{"compound": "B1 potassium fluoride", "system": "+1% uniaxial strain along [001]", "method": "HSE", "calculated smallest direct gap [eV]": 8.230, "expt.": "unstrained KF (rock-salt, Fm-3m): band gap 11.0 eV (approximate)"}
{"compound": "rutile HfO2", "space_group": "P42/mnm", "system": "-1% biaxial strain in the (001) plane", "method": "PET-MAD-S 1.6+D3(BJ) (machine-learned potential)", "volume [Å³/atom]": 12.3, "expt.": "unstrained HfO2 (P21/c): volume 11.53 Å³/atom (diffraction)"}
{"compound": "trigonal BaSi2", "space_group": "P-3m1", "system": "-1.5% biaxial strain in the (0001) plane", "method": "revPBE", "remark": "without LO-TO splitting", "highest zone-center phonon [cm-1]": 403, "expt.": "BaSi2 (orthorhombic, Pnma): highest zone-centre phonon 486 cm⁻¹ (film, Raman microscopy)"}
{"compound": "3R-cuprous aluminate", "system": "-1.6% biaxial strain in the (0001) plane", "method": "WC", "volume [Å³/atom]": 9.7, "expt.": "unstrained CuAlO2 (R-3m): volume 10.04 Å³/atom (diffraction)"}
{"compound": "rock-salt tantalum monocarbide", "space_group": "Fm3̄m, cubic", "method": "WC", "density of states within about 0.2 eV of the Fermi level [states/eV per atom]": 0.312, "mean Fermi velocity [10⁵ m/s]": 9.618}
{"compound": "ordered AlP₀.₃₇₅As₀.₆₂₅", "space_group": "R3m, rhombohedral", "system": "+1% biaxial strain in the (0001) plane", "method": "GGA-PBEsol", "hole mass (harmonic mean over directions) [m_e]": 0.314, "energy relative to the unstrained cell [meV/atom]": 2.211, "mean in-plane stress, positive in tension [GPa]": 1.637}
{"compound": "rock-salt hafnium mononitride", "method": "AM05", "bulk modulus [GPa]": 286, "expt.": "bulk modulus 306 GPa (rock salt, from single-crystal elastic constants)"}
{"compound": "GaB₃P₄", "space_group": "Imm2, orthorhombic", "system": "at 3 GPa", "method": "GFN1-xTB (tight binding)", "density of states within about 0.2 eV of the Fermi level [states/eV per atom]": 0.120}
{"compound": "MoZr₂N₃", "space_group": "P3̄m1, trigonal", "method": "PET-OMat-S (machine-learned potential)", "elastic constant C44 [GPa]": 171.9, "Poisson's ratio (Hill average)": 0.345, "longitudinal speed of sound in a polycrystal [km/s]": 6.850, "transverse speed of sound in a polycrystal [km/s]": 3.333, "elastic Debye temperature [K]": 495.0}
{"compound": "gamma-TiCu", "space_group": "P4/nmm", "method": "PET-OMAD-S (machine-learned potential)", "volume [Å³/atom]": 13.8, "expt.": "volume 14.22 Å³/atom (diffraction)"}
{"compound": "HfSnS4", "system": "sheet", "method": "r²SCAN", "calculated smallest direct gap [eV]": 1.436}
{"compound": "Cu₇Ni", "space_group": "Fm3̄m, cubic", "system": "-1.6% biaxial strain in the (001) plane", "method": "GGA-PBEsol", "volume [Å³/atom]": 11.1}